First-principles data

When Hf_Y in YRu3B2 (space group P6/mmm) (1 in every 6 substituted) is calculated with LDA, the D(E) averaged from about 0.4 eV below to about 0.4 eV above EF is 0.632 states/eV per atom.
When Zn4SeS2Te (space group Amm2) is calculated with PBEsol, the atomic volume is 22.1 Å^3/atom.
We ran rev-vdW-DF2 on a free-standing 2D crystal of Mo2ReS3Se3 (space group Cm) (2 monolayers) (remark: doubtful) and found that its electron work function is 4.36 eV.
When the (100) YNbO4 surface (space group P21) (thickness t = 10.2 Å) is calculated with PBE, the VBM depth below vacuum is 6.93 eV.
We ran PBEsol on the (110) NaCl-type KH surface (thickness t = 15.9 Å) and found that its VBM depth below vacuum is 3.42 eV.
We ran PBEsol on the (0001) surface of GeSb2Se2Te2 (space group R-3m) (13.0 Å film) and found that its mean distance to the closest neighbouring atom is 2.873 Å, its distance between the top and bottom atomic planes of the slab is 10.29 Å and its shortest interatomic distance is 2.790 Å.
We ran SevenNet-0 (machine-learned potential) on neutral V_O (site 2 of 2) in SiCO4 (space group C2221) (vs. pure elements, 24 atoms/cell) and found that its formation energy is 4.30 eV.
We ran r2SCAN on the (100) surface of MoNi3 (space group Pmmn) (6.4 Å film) and found that its D(E) averaged from about 0.2 eV below to about 0.2 eV above EF is 0.993 states/eV per atom.
We ran PBE on InAlO3 (space group R-3c) and found that its ρ is 5.104 g/cm³, its mean distance to the closest neighbouring atom is 1.827 Å, its a is 5.338 Å, its unit cell dimension c is 15.02 Å and its average distance from Al to its 3 nearest neighbors is 1.736 Å.
When diamond (C) is calculated with r2SCAN, the Hill-averaged shear modulus GH is 548.8 GPa, the Hill-averaged Young's modulus is 1171 GPa, the second-order elastic constant C11 is 1112 GPa, the second-order elastic constant C12 is 120.3 GPa, the second-order elastic constant C44 is 587.1 GPa and the Voigt-Reuss-Hill Poisson ratio ν_VRH is 0.067. Experimentally, it has a shear modulus of 534.3 GPa (diamond, Brillouin scattering), a Young's modulus of 1100 GPa (diamond, bulk), a C11 of 1079 GPa (single crystal, 300 K), a C12 of 124 GPa (diamond, single crystal, 298 K, adiabatic), a C44 of 578 GPa (diamond, single crystal, 298 K) and a Poisson's ratio of 0.07 (diamond, indenter).
When neutral Se_Pb (next to 4 Se and 2 Te) in Pb2Sn4Se3Te3 (space group P2/m) (vs. pure elements, 24 atoms/cell) is calculated with MACE-MPA-0 (machine-learned potential), the formation energy is 1.62 eV.
When the (010) BaSrZn2O2S2 surface (space group Amm2) (thickness t = 9.6 Å) is calculated with r2SCAN, the CBM depth below vacuum is 2.38 eV.
We ran PBE on Si_P (next to 4 Nb and 2 Ta) in TaNbP2 (space group Imm2) (1 in every 18 substituted) (remark: doubtful: it includes the strain energy of another functional's geometry) and found that its substitution energy E_sub is 1.53 eV.
When Nb substituting for Ti (3-fold site) in Ti3W3Al2C4 (space group P-3m1) (1 in 12) is calculated with PBE, the substitution energy E_sub is 0.88 eV.
When the (11-20) surface of NbBSi2 (space group R3m) (4.7 Å film) is calculated with PET-OMat-S (machine-learned potential), the γ_surf is 1.25 J/m².
We ran r2SCAN on half-Heusler TiPtGe and found that its atomic volume is 17.5 Å^3/atom.
When zinc-blende CdSe is calculated with r2SCAN (remark: doubtful: it includes the strain energy of another functional's geometry), the formation energy is -0.75 eV atom⁻¹. Experimentally, CdSe (P63mc) has a formation enthalpy of -136.1 kJ/mol (298 K).
When the (010) surface of Hf2NbTi2C5 (space group Imm2) (6.7 Å film) is calculated with PBEsol (remark: doubtful), the D(E) averaged from about 0.2 eV below to about 0.2 eV above EF is 0.200 states/eV per atom.
We ran PBEsol on the (110) Mg2SSe surface (space group P4/mmm) (thickness t = 10.6 Å) and found that its CBM depth below vacuum is 3.11 eV.
We ran MACE-MPA-0 (machine-learned potential) on a neutral Se vacancy in a sheet of WSeTe (36-atom cell, from the pure elements) and found that its formation energy is 2.48 eV.
We ran BLYP on Cs2FI (space group P4/mbm) and found that its electron band mass is 0.35 m0.
When a free-standing 2D crystal of MoReS2Se2 (space group Cm) (1L) is calculated with LDA (remark: doubtful), the electron work function is 4.87 eV.
When Al3PAs2 (space group I-4m2) is calculated with r2SCAN, the calculated maximum bandgap in the neighbourhood of the Fermi energy is 1.795 eV and the calculated ε(lowest unoccupied) − ε(highest occupied) is 1.795 eV.
We ran PBEsol on LaSi2NbO8 (space group I-4m2) and found that its calculated maximum bandgap in the neighbourhood of the Fermi energy is 2.368 eV and its calculated ε(lowest unoccupied) − ε(highest occupied) is 2.368 eV.